Zr4Fe2Pd2Bi3Sb (space group C2)
functional: HSE06
remark: without LO-TO splitting
highest optical phonon frequency at Γ: 244 cm⁻¹

potassium thallium chloride K2TlCl3 (space group Immm), +1% biaxial strain in the (100) plane
functional: r2SCAN
remark: without LO-TO splitting
highest optical phonon frequency at Γ: 145 cm⁻¹

platinum germanide Pt2Ge (space group P6_3/mmc), on the lattice of Ni2Ge
functional: r2SCAN
remark: without LO-TO splitting
highest optical phonon frequency at Γ: 363 cm⁻¹

RhAsTe (space group Pmn21)
functional: PBEsol
remark: without LO-TO splitting
highest optical phonon frequency at Γ: 258 cm⁻¹

intermetallic WFe5 (space group P-62m), on the lattice of WNi5
functional: SevenNet-0 (machine-learned potential)
remark: without LO-TO splitting
highest optical phonon frequency at Γ: 259 cm⁻¹

intermetallic NbTa3 (space group Immm), at 8 GPa
functional: PBEsol
remark: without LO-TO splitting
highest optical phonon frequency at Γ: 204 cm⁻¹

SrNi2As2 (space group I4/mmm), +3% biaxial strain in the (100) plane
functional: MACE-MPA-0 (machine-learned potential)
remark: without LO-TO splitting
highest optical phonon frequency at Γ: 187 cm⁻¹

indium aluminum antimonide In4AlSb5 (space group Imm2)
functional: r2SCAN
remark: without LO-TO splitting
highest optical phonon frequency at Γ: 301 cm⁻¹

Mg2C3 (space group C2/m)
functional: PBEsol
remark: without LO-TO splitting
highest optical phonon frequency at Γ: 1720 cm⁻¹

rubidium lithium copper sulfide RbLi2CuS2 (space group I4/mmm)
functional: r2SCAN
remark: without LO-TO splitting
highest optical phonon frequency at Γ: 432 cm⁻¹

scandium ruthenium carbide ScRu3C (space group Pm-3m)
functional: MACE-MPA-0 (machine-learned potential)
remark: without LO-TO splitting
highest optical phonon frequency at Γ: 439 cm⁻¹

intermetallic AgPdGa (space group P-6m2), on the lattice of MgPdGa
functional: PBEsol
remark: without LO-TO splitting
highest optical phonon frequency at Γ: 201 cm⁻¹

lanthanum tantalum oxide LaTaO4 (space group I4_1/amd), on the lattice of LaVO4
functional: r2SCAN
remark: without LO-TO splitting
highest optical phonon frequency at Γ: 962 cm⁻¹
experiment: unstrained LaTaO4 (P21/c): highest zone-centre phonon = 832 cm⁻¹ (polycrystal, 97.5% dense, infrared reflectivity fit)

CdGa4Sb4S (space group R3m)
functional: PBEsol
remark: without LO-TO splitting
highest optical phonon frequency at Γ: 322 cm⁻¹

InAl2BN4 (space group P-42m), at 7.5 GPa
functional: PBEsol
remark: without LO-TO splitting
highest optical phonon frequency at Γ: 758 cm⁻¹

beryllium zinc sulfide BeZn3S4 (space group P-43m), -0.8% uniaxial strain along [001]
functional: PBEsol
remark: without LO-TO splitting
highest optical phonon frequency at Γ: 509 cm⁻¹